Simulation summary

With r2SCAN meta-GGA, we obtain for monoclinic Ti6TaVC4 (Cm, no. 8) (under 6 GPa) a volume per atom of 12.6 Å3/atom. Calculations on orthorhombic SrZrO3 (Pnma, no. 62) with rigid-ion Morse (force field) yield a volume per atom of 14.0 Å3/atom. When it is measured, the volume is 13.79 Å³/atom (diffraction). Calculations on tetragonal MgPbO2 (P4/nmm, no. 129) with DFT (PBE) yield a volume per atom of 15.4 Å3/atom. With MACE-MPA-0 (machine-learned potential), we obtain for InGa2AlO6 (Cm) (-1.6% biaxial strain in the (001) plane) a volume per atom of 11.3 Å3/atom. Calculations on Nb3Sb (Pm-3n) with rev-vdW-DF2 yield a volume per atom of 18.5 Å3/atom. As measured, it has a volume of 18.24 Å³/atom (diffraction). Calculations on hcp Mg (P63/mmc, no. 194) with revTPSS yield a volume per atom of 22.6 Å3/atom. In experiments on it, the volume is 23.24 Å³/atom (diffraction). With DFT (PBEsol), we obtain for tetragonal Mg4CdO5 (I4/mmm, no. 139) a volume per atom of 10.3 Å3/atom. Calculations on tetragonal Cu2PbSiSe4 (I-4, no. 82) with DFT (PBE) yield a volume per atom of 25.4 Å3/atom. Calculations on tetragonal Cs2SnGeI6 (P4/m, no. 83) (ε_[001] = -2%, uniaxial) with DFT (PBE) yield a volume per atom of 45.7 Å3/atom. Calculations on LiHTaNbO6 (R3) with SCAN yield a volume per atom of 9.7 Å3/atom. With DFT (PBE), we obtain for tetragonal Si2GeSn (P-4m2, no. 115) (under biaxial strain of -0.75% in the (001) plane) a volume per atom of 24.7 Å3/atom. Calculations on Ru9Pt (P-6m2) (-1.5% biaxial strain in the (10-10) plane) with r2SCAN meta-GGA yield a volume per atom of 13.4 Å3/atom. Calculations on cubic NbC (under 3 GPa) with DFT (PBEsol) yield a volume per atom of 10.9 Å3/atom. Experimentally, NbC (Fm-3m) at ambient pressure has a volume of 11.16 Å³/atom (diffraction). With r2SCAN meta-GGA, we obtain for trigonal Cd2STe (P3m1, no. 156) (P3m1-type order, 25% pairs of dissimilar atoms) a volume per atom of 30.1 Å3/atom. Calculations on orthorhombic Fe3NiB2 (Fmm2, no. 42) (under biaxial strain of -2% in the (001) plane) with PET-OMat-S (machine-learned potential) yield a volume per atom of 8.8 Å3/atom. Calculations on orthorhombic In2GaSb3 (Imm2, no. 44) (ε_[010] = +0.8%, uniaxial) with DFT (PBEsol) yield a volume per atom of 32.4 Å3/atom. Calculations on trigonal CoPdCu (P-3m1, no. 164) (under biaxial strain of +1.5% in the (0001) plane) with SevenNet-0 (machine-learned potential) yield a volume per atom of 13.3 Å3/atom. Calculations on trigonal Hf4Al2CN (P-3m1, no. 164) (under biaxial strain of -1.6% in the (0001) plane) with PET-OMat-S (machine-learned potential) yield a volume per atom of 15.9 Å3/atom. With DFT (PBE), we obtain for tetragonal Cs2Pb2Cl3Br3 (P-4m2, no. 115) (under biaxial strain of +1% in the (001) plane) a volume per atom of 41.2 Å3/atom. Calculations on monoclinic InGaAlN3 (Cm, no. 8) with DFT (PBEsol) yield a volume per atom of 12.4 Å3/atom. Calculations on tetragonal SrTi2PbO6 (P4/mmm, no. 123) (under 2 GPa) with r2SCAN meta-GGA yield a volume per atom of 12.0 Å3/atom. Calculations on InGa2P2As (P3m1) (at 4 GPa) with GFN1-xTB (tight binding) yield a volume per atom of 22.5 Å3/atom. Calculations on tetragonal Ti2CoAl3 (P4mm, no. 99) with r2SCAN meta-GGA yield a volume per atom of 14.5 Å3/atom. Calculations on orthorhombic Au3Ag3Sn2 (Pmm2, no. 25) (under 5 GPa) with revPBE yield a volume per atom of 19.6 Å3/atom.